First-principles data

Formula  Symmetry  System  Theory  Remark  Calculated band gap E$_{g}$ [eV]  measured
Mg4Te3Se  Pm-3m  -  GW (G0W0 from r²SCAN)  -  1.53  -
SnMg$_{2}$GeAs$_{4}$  I$\bar{4}$  -  WC  -  0.50  -
MnS  I$\bar{4}$m2  -  HSE06  -  3.55  -
CdLiAgSiS$_{4}$  I$\bar{4}$  -  mBJ  -  2.85  -
SnZn$_{2}$O$_{4}$  Cmmm  -  CAM-B3LYP  -  5.62  -
AlTi  Fd$\bar{3}$m  -  MS2  -  0.00  AlTi (P4/mmm): band gap = 0 eV (metallic, no gap)
TaLaCa$_{2}$O$_{6}$  C2/m  +1.12% shear strain between [100] and [010]  HSE06  -  4.66  -
Cs$_{3}$PS$_{3}$  R3m  -  HSE06  -  3.31  -
Zn$_{2}$Ru$_{2}$CaB  P4/mmm  -  vdW-DF-cx  -  0.00  -
ZrHfGe  P4/nmm  -  HSEsol  -  0.00  -
Pb5S3Se2  R-3m  -4.5% uniaxial strain along [0001], other dimensions held  optB88-vdW  doubtful: the gap is so narrow that the bands may be crossed or inverted  0.14  -
CaNiAgSi2  F222  -  mBEEF  -  0.00  -
NbBiCa$_{2}$O$_{6}$  C2/m  -  HLE17  -  2.33  -
Be4SO3  Amm2  -  HISS  -  4.93  -
Cu$_{3}$Li  Pm$\bar{3}$m  -  PBEsol+SOC  -  0.00  -
ideal beta-cristobalite GeO$_{2}$  -  -  TASK  -  4.96  GeO2 (rutile, P42/mnm): band gap = 4.68 eV
InAgCuTlCl$_{6}$  R3  -  HSE06  -  3.06  -
MgKP  P4/nmm  -  GGA-PBEsol  -  1.74  -
ScNaGeO$_{4}$  I$\bar{4}$  -  GGA-PBEsol  -  3.96  -
Ti$_{4}$MoC$_{5}$  I4/m  -  HSE06  -  0.00  -
AcSCl  F-43m  +1% biaxial strain in the (111) plane  HSE12  -  5.08  -
Au$_{2}$Cs$_{3}$Br  P4/mmm  -  LDA  -  1.60  -
CaZnSn  F-43m  -  GGA-PBEsol  -  0.00  -
GaIn$_{3}$Sc$_{3}$N$_{7}$  R3m  -0.5% biaxial strain in the (0001) plane  HSE03  -  1.48  -
AlGa$_{2}$ScN$_{4}$  Amm2  -0.75% uniaxial strain along [100]  GW (G0W0 from r²SCAN)  -  3.71  -
α-PbO  P4/nmm  +3% biaxial strain in the (110) plane  HSE06  -  2.20  unstrained PbO (α-PbO litharge, tetragonal, P4/nmm): band gap = 1.92 eV
Pt$_{8}$Re  I4/mmm  -  HSE06  -  0.00  -
NbHf$_{2}$C$_{3}$  P$\bar{3}$m1  +1.6% uniaxial strain along [0001], other dimensions held  MS-B86bl  -  0.00  -
Ru$_{4}$NbTi$_{3}$  P4/mmm  -  r²SCAN+SOC  -  0.00  -
cotunnite (PbCl2)  Pnma  -  DD-r²SCANH  -  5.50  band gap = 4.86 eV (probably a direct gap, at an unstated temperature, from optical spectra, on microcrystals embedded in NaCl)
4H-SiC  -  -  HSE06  -  3.15  band gap = 3.2 eV (4H, scanning tunnelling spectroscopy)
SnAlZn$_{2}$Ba  I4mm  -  r²SCAN  -  0.00  -